Simulation summary

Task: estimate the DFT-r2SCAN result for a (1 1 0)-oriented tetragonal Sc5ZrAu4 surface (space group P4/mmm) (7.0 Å film).
Answer: calculated electronic band gap 0.00 eV

In experiments on Ga2Te5 (I4/m), the smallest direct gap is 1.36 eV (film, optical absorption corrected for scattering).
Q: What does DFT-PBEsol give for a (1 0 1)-oriented tetragonal Ga2Te5 surface (space group I4/m) (15.4 Å film)?
A: The calculated electronic band gap is 0.81 eV.

Q: What does DFT (LDA) give for rhombohedral K4CdBi2 (space group R-3m)?
A: The calculated electronic band gap is 0.31 eV.

Q: What does HSEsol give for a (1 1 0)-oriented cubic MgZrIrAl surface (space group F-43m) (6.8 Å film)?
A: The calculated electronic band gap is 0.00 eV.

Q: What does r2SCAN+D3(BJ)-ATM give for a (10-10)-oriented hexagonal Y2CuAl3 surface (space group P63/mmc) (4.8 Å film)?
A: The calculated electronic band gap is 0.00 eV.

Task: estimate the rVV10 result for monoclinic CaThI6 (space group C2/m).
Answer: calculated electronic band gap 2.47 eV

Q: What does HISS give for orthorhombic Pb2SnS3 (space group Pmmn)?
A: The calculated electronic band gap is 1.40 eV.

Task: estimate the DFT-r2SCAN result for Ge3Te4 (space group R-3m).
Answer: calculated electronic band gap 0.00 eV